Calculated properties

ZrNbO2Cl4 (P-1, triclinic) by r²SCAN+D4 => V/N 21 Å^3/atom
LaGa2 (P6/mmm, hexagonal) by r²SCAN => V/N 24 Å^3/atom [measured: volume 23.79 Å³/atom (diffraction)]